Computed values

We ran DFT-r2SCAN on Ca2OSe in R-3m, rhombohedral and found that its volume is 19.4 Å³ per atom.
We ran DFT-r2SCAN on PtAu2O5 in P2/m, monoclinic and found that its density is 10.52 g/cm³, its energy above competing phases is 240 meV/atom, its cohesive energy is 3.42 eV/atom and its states at Fermi level is 0.25 per eV per atom.
We ran r²SCAN+rVV10 on Sn5Te4 in Cm, monoclinic and found that its volume is 32.3 Å³ per atom.
When ScCo2Sn in I4/mmm, tetragonal (u: 7.2, double counting: fixed, bands: pbesol, kelvin: 600) is calculated with PBEsol+DMFT at 600 K with U = 7.2 eV and a fixed double counting, paramagnetic, the paramagnet's gap by DMFT is 0.0 eV, the mass enhancement by DMFT is 1.97, the electronic heat capacity coefficient γ by DMFT, per formula unit is 32.3 mJ/(mol K²), the paramagnet's largest lasting local moment along one axis by DMFT is 0.50 μB and the largest instantaneous local moment along one axis by DMFT is 1.44 μB.
We ran DFT-r2SCAN on CaNi5H7 in P63mc, hexagonal (remark: the magnetic order is undecided) and found that its net moment is 0.01 μB per atom.
When tungsten disulfide in P-6m2, hexagonal is calculated with DD-r²SCANH with spin-orbit coupling, the excess of the least direct gap over the band gap by DD-r2SCANH is 0.24 eV.
When Sc2Fe3Ge2Si3 in P4/mnc, tetragonal is calculated with DFT-r2SCAN, the density is 5.79 g/cm³, the energy above competing phases is 85 meV/atom, the cohesive energy is 4.82 eV/atom and the states at Fermi level is 0.40 per eV per atom.
We ran r²SCAN+rVV10 on Cu2HgRuSe4 in P2/m, monoclinic and found that its energy of formation is -0.17 eV per atom.
We ran DFT-r2SCAN on CoBe3O in P-4m2, tetragonal and found that its shear modulus is 73.5 GPa and its Young's modulus is 191 GPa.
We ran DFT-r2SCAN on V2Mn4Si5 in Ibam and found that its volume is 12.2 Å³ per atom.
When LaH2 (Fm-3m) is measured, the density is 5.14 g/cm³ (fcc). We ran DFT-r2SCAN on fluorite-type LaH2 in Fm-3m and found that its density is 5.15 g/cm³, its energy above competing phases is -17 meV/atom, its cohesive energy is 3.60 eV/atom and its states at Fermi level is 0.30 per eV per atom.
When Sc2Te3 (phase not stated) is measured, the density is 5.29 g/cm³ and the cohesive energy is 4.38 eV per atom (heats of formation). When scandium(III) telluride in Fddd, orthorhombic is calculated with r²SCAN+rVV10, the density is 5.29 g/cm³, the energy above competing phases is -51 meV/atom and the cohesive energy is 4.63 eV/atom.
When Rb4K2Zr2Se2BrClF8 in P4mm, tetragonal is calculated with diffusion Monte Carlo on cohesion (with LDA's fixed nodes, against r²SCAN), the correction by diffusion Monte Carlo to the cohesive energy is 0.05 eV per atom.
When Cs4Ag2VPS8 in P1 is calculated with DFT-r2SCAN, the net moment is 0.00 μB per atom.
We ran DFT-r2SCAN on scandium oxide in R-3c, rhombohedral and found that its net moment is 0.00 μB per atom.
When NiHf2O6 in Pbcn, orthorhombic is calculated with r²SCAN+U, the energy of formation is -2.73 eV per atom.
When TaV2In in P42/mmc, tetragonal is calculated with DFT-r2SCAN, the computed band gap is 0.00 eV.
We ran r²SCAN+U+rVV10 fit to orders on molybdenum tribromide in Fddd, orthorhombic (transition: Néel) and found that its mean-field Néel temperature by the fit to orders is 42 K, its Curie-Weiss temperature by the fit to orders is -1 K, its magnon bandwidth by the fit to orders is 10 meV and its magnon speed by the fit to orders is 1.9 km/s.
We ran r²SCAN+rVV10 on Zr2PtSb4 in Cmcm, orthorhombic and found that its net moment is 0.00 μB per atom.
When SrCuMn2O5 in Pbcn, orthorhombic is calculated with r²SCAN+U, the net moment is 0.78 μB per atom.
When Sr2MgAlN3 in P21/c, monoclinic is calculated with DFT-r2SCAN, the volume is 16.0 Å³ per atom.
We ran DFT-r2SCAN on Ba3Os2C4 in Cmmm, orthorhombic and found that its largest atomic moment is 0.08 μB, its magnetisation is 0.00 T and its size of the spin polarisation at Fermi level is 0.00 %.
When Os2Si in P63/mmc, hexagonal is calculated with DFT-r2SCAN, the volume is 13.5 Å³ per atom.
When LaMnAlO4 in P21/c, monoclinic is calculated with r²SCAN+U, the largest atomic moment is 4.06 μB, the magnetisation is 0.00 T and the lead of parallel spins over the best other order is -12 meV per magnetic atom.
In the lab, ScVO4 (I41/amd) shows an optical gap of 3.49 eV (77 K, lowest band of the luminescence excitation spectrum). We ran DFT-HSE06 on scheelite-type ScVO4 in I41/a and found that its computed band gap is 3.98 eV.
When VMo2MnB8 in R3m, rhombohedral is calculated with DFT-r2SCAN, the energy of formation is -0.49 eV per atom.
We ran r²SCAN+rVV10 on BiCuNi2O4 in Cmce (no spin) and found that its energy of formation is -0.99 eV per atom.
When La2Mg2Te5 in Pnma is calculated with r²SCAN+rVV10, the energy of formation is -1.46 eV per atom.
When Y2CuHfO6 in P21/c is calculated with DFT-r2SCAN, the volume is 12.1 Å³ per atom.
We ran r²SCAN+DMFT at 600 K with a fixed double counting on Mn2Co3Ga in P63/mmc, hexagonal (double counting: fixed, bands: r2scan, kelvin: 600) and found that its magnetic ions' share of the states at the poorer edge of the gap by DMFT, taken as 0 if there is no gap or a wide band sets it is 0.00 % and its mean lasting moment of the Mn atoms by DMFT is 3.58 μB.
We ran DFT-HSE06 on Mg3VO4 in Pm-3m, cubic and found that its net moment is 0.00 μB per atom.
We ran r²SCAN+rVV10 on the (101) surface plane of SrCa3Pb2Sn2Po6Te2 in Fmmm, orthorhombic and found that its surface energy is 0.50 J/m².